Simulation summary

| compound | symmetry | case | theory | remark | result | expt. |
|---|---|---|---|---|---|---|
| Cd8Mg2SeSTe8 | P1 | at 6 GPa | PBEsol | - | mh* (harmonic average over directions) 0.223 m0 | - |
| Ru3Ir2Co5 | P3m1 | - | vdW-DF-cx | - | mean density of states in a window of roughly ±0.2 eV centred on EF 1.091 states/eV per atom; spin polarization around the Fermi energy 2.15 %; maximum site-projected spin moment 1.598 μB | - |
| MoN | P63/mmc | -1.5% (11-20) biaxial strain, out-of-plane dimension fixed | HSE06 | - | mean density of states in a window of roughly ±0.2 eV centred on EF 0.268 states/eV per atom; strain energy Es 14.16 meV/atom; mean in-plane normal stress in the tension-positive convention -16.03 GPa | - |
| ScBi3Ru2O9 | C2/m | - | r²SCAN | - | mean density of states in a window of roughly ±0.4 eV centred on EF 0.282 states/eV per atom; spin polarization around the Fermi energy -71.08 %; maximum site-projected spin moment 0.872 μB | - |
| Hf3TaSiGe | C2 | - | TPSS | - | mean density of states in a window of roughly ±0.4 eV centred on EF 0.411 states/eV per atom | - |
| Ti4AlC2Se | P-6m2 | - | PET-MAD-S 1.6 (machine-learned potential) | - | formation energy from the elements -1.0 eV per atom | - |
| PtCu5 | P2/m | - | EAM (force field) | - | compression modulus 140 GPa | - |
| LaCo3PtC | P6/mmm | - | PBE | - | total magnetic moment per atom 0.0 μ_B/atom | - |
| AgCd2AlS4 | Aem2 | - | HSE06 | - | atomic volume 23 Å³/atom | - |
| SrSc2FeO6 | R-3 | - | PET-OMat-S (machine-learned potential) | without LO-TO splitting | highest phonon wavenumber at q = 0 (without LO–TO splitting) 574 1/cm | - |
| PdSi | Pm-3m | - | rSCAN | - | mean density of states in a window of roughly ±0.2 eV centred on EF 0.333 states/eV per atom; average band velocity magnitude at EF 9.525 10⁵ m/s | - |
| Pt7Cu | Fm-3m | (001) plane strained biaxially by +1% | PBEsol | - | atomic volume 15 Å³/atom | unstrained Pt7Cu (Fm-3m): volume = 14.77 Å³/atom (diffraction) |